Calculated properties

## S4 Sn1 V1 (P3m1)
LDA results
remark: doubtful: it includes the strain energy of another functional's geometry
formation energy: -0.69 eV/atom

## tetragonal SiS2, -1.5% uniaxial deformation along [100]
r2SCAN results
remark: without LO-TO splitting
highest zone-center phonon: 547 cm-1
measured: unstrained SiS2 (bulk chain structure of edge-sharing tetrahedra, Ibam): highest zone-centre phonon = 630 cm⁻¹ (Raman)